First-principles data

When Ba3PtSn (Pnma) is calculated with the learned potential PET-MAD, at its own relaxed structure and not DFT's, the MLIP-relaxed volume is 40.52 A^3/atom, the MLIP formation energy (MLIP-relaxed structures) is -0.792 eV/atom and the ΔE_MLIP vs. competing phases (all phases MLIP-relaxed) is 64 meV atom⁻¹.
We ran the learned potential PET-MAD, at its own relaxed structure and not DFT's on K3PtBe2As3 (P-62m) and found that its MLIP-relaxed volume is 23.79 A^3/atom, its MLIP formation energy (MLIP-relaxed structures) is -0.450 eV/atom and its ΔE_MLIP vs. competing phases (all phases MLIP-relaxed) is 175 meV atom⁻¹.
When Na2LiSe3 (P1) is calculated with the learned potential PET-MAD, at its own relaxed structure and not DFT's, the MLIP-relaxed volume is 24.14 A^3/atom, the MLIP formation energy (MLIP-relaxed structures) is -0.986 eV/atom and the ΔE_MLIP vs. competing phases (all phases MLIP-relaxed) is 48 meV atom⁻¹.
When CsBe2As2 (I4/mmm) is calculated with the learned potential PET-MAD, at its own relaxed structure and not DFT's, the MLIP-relaxed volume is 21.90 A^3/atom, the MLIP formation energy (MLIP-relaxed structures) is -0.373 eV/atom and the ΔE_MLIP vs. competing phases (all phases MLIP-relaxed) is 60 meV atom⁻¹.
When iron(III) tellurate (Fdd2) is calculated with the learned potential PET-OMATPES, at its own relaxed structure and not DFT's, the MLIP-relaxed volume is 11.27 A^3/atom, the MLIP formation energy (MLIP-relaxed structures) is -1.249 eV/atom and the ΔE_MLIP vs. competing phases (all phases MLIP-relaxed) is 140 meV atom⁻¹. Experiment gives Fe2TeO6 (P42/mnm) a volume of 10.71 Å³/atom (diffraction).
When gadolinium oxide fluoride (Pm) is calculated with the learned potential PET-OMATPES, at its own relaxed structure and not DFT's, the MLIP-relaxed volume is 21.57 A^3/atom.
We ran the learned potential PET-OMATPES, at its own relaxed structure and not DFT's on nickel(II) pyrovanadate (P-1) and found that its MLIP-relaxed volume is 10.53 A^3/atom, its MLIP formation energy (MLIP-relaxed structures) is -1.884 eV/atom and its ΔE_MLIP vs. competing phases (all phases MLIP-relaxed) is 88 meV atom⁻¹. As measured, Ni2V2O7 (P21/c) has a volume of 11.33 Å³/atom (diffraction).
When K3CuCoO5 (P1) is calculated with the learned potential PET-OMATPES, at its own relaxed structure and not DFT's, the MLIP-relaxed volume is 17.85 A^3/atom, the MLIP formation energy (MLIP-relaxed structures) is -1.319 eV/atom and the ΔE_MLIP vs. competing phases (all phases MLIP-relaxed) is 35 meV atom⁻¹.
We ran the learned potential PET-MAD, at its own relaxed structure and not DFT's on KLaMgSb2 (P21/m) and found that its MLIP-relaxed volume is 33.68 A^3/atom, its MLIP formation energy (MLIP-relaxed structures) is -0.892 eV/atom and its ΔE_MLIP vs. competing phases (all phases MLIP-relaxed) is 168 meV atom⁻¹.
When CaTh2FeSb6 (C2) is calculated with the learned potential PET-OMATPES, at its own relaxed structure and not DFT's, the MLIP-relaxed volume is 28.03 A^3/atom, the MLIP formation energy (MLIP-relaxed structures) is -0.710 eV/atom and the ΔE_MLIP vs. competing phases (all phases MLIP-relaxed) is 69 meV atom⁻¹.
We ran the learned potential PET-OMATPES, at its own relaxed structure and not DFT's on KNaV2O4 (R-3m) and found that its MLIP-relaxed volume is 11.32 A^3/atom, its MLIP formation energy (MLIP-relaxed structures) is -2.322 eV/atom and its ΔE_MLIP vs. competing phases (all phases MLIP-relaxed) is 24 meV atom⁻¹.
When Cs2Mn3Au12Zn2 (R-3m) is calculated with the learned potential PET-OMATPES, at its own relaxed structure and not DFT's, the MLIP-relaxed volume is 20.64 A^3/atom, the MLIP formation energy (MLIP-relaxed structures) is -0.186 eV/atom and the ΔE_MLIP vs. competing phases (all phases MLIP-relaxed) is 144 meV atom⁻¹.
We ran the learned potential PET-MAD, at its own relaxed structure and not DFT's on NaMgPtH6 (F-43m) and found that its MLIP-relaxed volume is 9.22 A^3/atom, its MLIP formation energy (MLIP-relaxed structures) is -0.301 eV/atom and its ΔE_MLIP vs. competing phases (all phases MLIP-relaxed) is 67 meV atom⁻¹.
We ran the learned potential PET-MAD, at its own relaxed structure and not DFT's on SrAlSbTe4 (P1) and found that its MLIP-relaxed volume is 39.47 A^3/atom, its MLIP formation energy (MLIP-relaxed structures) is -0.753 eV/atom and its ΔE_MLIP vs. competing phases (all phases MLIP-relaxed) is 117 meV atom⁻¹.
We ran the learned potential PET-OMATPES, at its own relaxed structure and not DFT's on Y6NiZn2 (Immm) and found that its MLIP-relaxed volume is 25.80 A^3/atom, its MLIP formation energy (MLIP-relaxed structures) is -0.260 eV/atom and its ΔE_MLIP vs. competing phases (all phases MLIP-relaxed) is 25 meV atom⁻¹.
We ran the learned potential PET-MAD, at its own relaxed structure and not DFT's on LiRu3Si2 (I4/mmm) and found that its MLIP-relaxed volume is 12.13 A^3/atom, its MLIP formation energy (MLIP-relaxed structures) is -0.486 eV/atom and its ΔE_MLIP vs. competing phases (all phases MLIP-relaxed) is -16 meV atom⁻¹.
When CuSO4 (P4/n) is calculated with the learned potential PET-MAD, at its own relaxed structure and not DFT's, the MLIP-relaxed volume is 13.13 A^3/atom, the MLIP formation energy (MLIP-relaxed structures) is -1.102 eV/atom and the ΔE_MLIP vs. competing phases (all phases MLIP-relaxed) is 52 meV atom⁻¹. In experiments on CuSO4 (Pnma), the volume is 11.36 Å³/atom (diffraction). In experiments on CuSO4 (chalcocyanite, Pnma), the formation enthalpy is -184.36 kcal/mol, or -1.3324 eV/atom.
We ran the learned potential PET-MAD, at its own relaxed structure and not DFT's on Pb2CuMoO6 (P21/m) and found that its MLIP-relaxed volume is 17.41 A^3/atom, its MLIP formation energy (MLIP-relaxed structures) is -1.491 eV/atom and its ΔE_MLIP vs. competing phases (all phases MLIP-relaxed) is 91 meV atom⁻¹.
We ran the learned potential PET-OMATPES, at its own relaxed structure and not DFT's on Ca7Fe2O10 (R-3m) and found that its MLIP-relaxed volume is 13.39 A^3/atom, its MLIP formation energy (MLIP-relaxed structures) is -2.775 eV/atom and its ΔE_MLIP vs. competing phases (all phases MLIP-relaxed) is 23 meV atom⁻¹.
When NaCu6SiAs2 (Cm) is calculated with the learned potential PET-MAD, at its own relaxed structure and not DFT's, the MLIP-relaxed volume is 16.74 A^3/atom, the MLIP formation energy (MLIP-relaxed structures) is -0.040 eV/atom and the ΔE_MLIP vs. competing phases (all phases MLIP-relaxed) is 136 meV atom⁻¹.
We ran the learned potential PET-OMATPES, at its own relaxed structure and not DFT's on Mn6NiBe2Tl (I4/mmm) and found that its MLIP-relaxed volume is 14.48 A^3/atom, its MLIP formation energy (MLIP-relaxed structures) is -0.060 eV/atom and its ΔE_MLIP vs. competing phases (all phases MLIP-relaxed) is 99 meV atom⁻¹.
When LiAg (R-3m) is calculated with the learned potential PET-MAD, at its own relaxed structure and not DFT's, the MLIP-relaxed volume is 16.05 A^3/atom, the MLIP formation energy (MLIP-relaxed structures) is -0.131 eV/atom and the ΔE_MLIP vs. competing phases (all phases MLIP-relaxed) is 40 meV atom⁻¹. Experimentally, LiAg (Pm-3m) has a volume of 15.90 Å³/atom (diffraction).
When Cs2PtIrO6 (P-3m1) is calculated with the learned potential PET-MAD, at its own relaxed structure and not DFT's, the MLIP-relaxed volume is 18.58 A^3/atom, the MLIP formation energy (MLIP-relaxed structures) is -1.070 eV/atom and the ΔE_MLIP vs. competing phases (all phases MLIP-relaxed) is 4 meV atom⁻¹.
We ran the learned potential PET-MAD, at its own relaxed structure and not DFT's on Mg2InSn2N5 (Cm) and found that its MLIP-relaxed volume is 11.46 A^3/atom, its MLIP formation energy (MLIP-relaxed structures) is -0.310 eV/atom and its ΔE_MLIP vs. competing phases (all phases MLIP-relaxed) is 110 meV atom⁻¹.